Simulation summary

GeSb4S7 (P21/m), P substituting for S (site 6 of 7), 1 in 28 by optB88-vdW (remark: doubtful: the moment doesn't fit the electron count, so bands are partly filled on this k-mesh) => net spin moment of the cell 0.684 μB, largest spin moment on one atom 0.086 μB
CdHg2S3 (Imm2), (100) surface, 10.4 Å film by MS-B86bl (remark: doubtful: it includes the strain energy of another functional's geometry) => surface energy 0.15 J/m²
monoclinic Cd$_2$SnSi$_2$O$_8$ (C2/m) by DFT (PBEsol) => calculated widest gap near the Fermi level 1.092 eV, calculated gap between filled and empty levels 1.092 eV
hexagonal Mg$_3$Y$_3$AuCu$_2$ (10-10) surface (P-62m), d$_{slab}$ = 6.4 Å by HSE12 => density of states within about 0.2 eV of the Fermi level 0.685 states/eV per atom
Ag2TeS3 (Cc) by DFT (PBEsol) => formation energy -0.05 eV per atom
PuOBr (P4/nmm), (100) surface, 10.1 Å film by HSEsol (remark: doubtful) => electron affinity 2.05 eV
double perovskite La$_2$NiTiO$_6$ by r2SCAN meta-GGA => volume 12.1 Å³ per atom
monoclinic ordered GeS$_{0.5}$Se$_{0.25}$Te$_{0.25}$ (010) surface (P2$_1$/m), d$_{slab}$ = 7.8 Å by DFT (PBEsol) => ionization potential 4.73 eV
triclinic Ti$_2$Pd$_5$ (P-1), point defect Zr$_\text{Ti}$, 1/8 substitution by r2SCAN meta-GGA => density of states within about 0.4 eV of the Fermi level 0.662 states/eV per atom
trigonal Zr$_3$Ti$_2$NbN$_6$ (P3m1), vanadium incorporated on the niobium sublattice, 1/4 substitution by r2SCAN meta-GGA (remark: doubtful: the cells may differ in a second way, such as a distortion that only some of them made, so their differences needn't come from the stated change) => mean distance from the doped site to its 6 nearest neighbours 2.181 Å
rhombohedral Mo$_2$GaC (R3m), point defect N$_\text{C}$, 1/7 substitution by DFT (PBEsol) => density of states within about 0.4 eV of the Fermi level 0.590 states/eV per atom
V2O5 (P-1), Ca substituting for V (5-fold site), 1 in 8 by HSE06 hybrid DFT (remark: doubtful: the moment doesn't fit the electron count, so bands are partly filled on this k-mesh) => calculated widest gap near the Fermi level 1.722 eV, calculated gap between filled and empty levels 0.000 eV, net spin moment of the cell 2 μB, largest spin moment on one atom 1.121 μB [observed: undoped V2O5 (orthorhombic layered (Pmmn)): optical gap = 2.38 eV (optical reflectance)]